First-principles data

Ti3Co2Au3 [P-62m] was studied in r²SCAN, where its atomic volume equals 15.1 Å^3/atom. Within r2SCAN+rVV10, KCeCl5 [C2/c] is found to have an atomic volume of 30.4 Å^3/atom. Within r²SCAN, In1 Rh1 Yb1 [Pnma] is found to have an atomic volume of 21.0 Å^3/atom. Experiment gives it a volume of 20.30 Å³/atom (diffraction). Br6 I2 Pu1 [C2/c] was studied in r2SCAN+rVV10, where its atomic volume equals 38.1 Å^3/atom. Within r²SCAN, Ga5 Ni13 [C2/m] is found to have an atomic volume of 11.2 Å^3/atom. Within r²SCAN, Cu2 N1 Ni6 [Fm3̄m] is found to have an atomic volume of 10.2 Å^3/atom. Within r²SCAN, Fe3 Ge1 Zr2 [P6₃/mmc] is found to have an atomic volume of 15.1 Å^3/atom. Ag4 Al4 Sc3 [Immm] was studied in r²SCAN, where its atomic volume equals 18.4 Å^3/atom.